rVV10 gives monoclinic Ti2Ta3C5 [#12] (remark: doubtful: it includes the strain energy of another functional's geometry) a formation enthalpy of -0.74 eV atom⁻¹.
r2SCAN predicts that trigonal Sn2Si [#156] has a mean atomic volume of 29.8 Å³ per atom.
PBE+D4 predicts that cubic K2InGaCl6 [#225] (cell parameters taken from K2AuGaCl6) (remark: doubtful) has a N(E) within ~0.2 eV of E_F of 0.046 states/eV per atom.
PET-MAD-S 1.6 (machine-learned potential) predicts that CaCdAsI [Pmm2] (remark: without LO-TO splitting) has a highest phonon wavenumber at q = 0 (without LO–TO splitting) of 247 cm⁻¹.
PBE predicts that Al2PAs [R3m] has an electron band mass of 0.33 mₑ.
PBEsol gives monoclinic Ge2Bi2SeTe4 [#8] (+3% (001) biaxial strain) a unit cell dimension a of 13.85 Å, a lattice constant b of 6.223 Å, a c lattice constant of 9.428 Å, a ρ of 6.673 g/cc, a nearest-neighbor distance averaged over all atoms of 2.819 Å and a shortest bond length from Se to its first coordination sphere of 2.817 Å.
PET-OMAD-S (machine-learned potential) predicts that orthorhombic W2MoSi6 [#21] has a formation enthalpy of -0.45 eV atom⁻¹.
r2SCAN predicts that hexagonal ZrCo6Ge3Si3 [#187] (+1.6% (0001) biaxial strain) (remark: doubtful: the average over energy may be far from the value at the Fermi level itself, and can even change the other way) has a N(E) within ~0.4 eV of E_F of 0.554 states/eV per atom.
r2SCAN+D4 gives CdO [P63/mmc] (remark: doubtful: so small a gap may close between the k-points) a computed E_g of 0.02 eV. In experiments on CdO (Fm-3m), the optical gap is 2.3 eV.
LDA predicts that rhombohedral Ge2BiGaTe5 [#160] has a mean atomic volume of 27.8 Å³ per atom.
PBE predicts that hexagonal NiAl [#187] (cell parameters taken from NiPt) has a N(E) within ~0.2 eV of E_F of 0.543 states/eV per atom, a Fermi-surface average of v_F of 4.589 10⁵ m/s and a largest local magnetic moment (spin contribution) of 0.000 μ_B.
LDA predicts that trigonal Ti2Si3C5 [#156] (uniaxial [1-100] strain of +1.6%) has an electron band mass of 0.84 mₑ.
PBE gives InAgO [F-43m] a mean atomic volume of 17.3 Å³ per atom.
PBE gives tetragonal ErNi4Sn6 [#121] a mean atomic volume of 19.8 Å³ per atom.
PET-MAD-S 1.6 (machine-learned potential) predicts that hexagonal NaBa6Sc [#187] (remark: without LO-TO splitting) has a highest phonon wavenumber at q = 0 (without LO–TO splitting) of 110 cm⁻¹.
PBE predicts that monoclinic LiFeP2O7 [#4] (uniaxial [001] strain of -3%) (remark: not the ground state) has a unit cell dimension a of 4.957 Å, a lattice constant b of 8.334 Å, a c lattice constant of 6.831 Å, a ρ of 2.929 g/cc, a nearest-neighbor distance averaged over all atoms of 1.612 Å and a shortest bond length from P to its first coordination sphere of 1.519 Å. Experimentally, LiFeP2O7 (P21) has a = 4.823, b = 8.081, c = 6.942 Å (powder, diffraction, on the paper's own axes).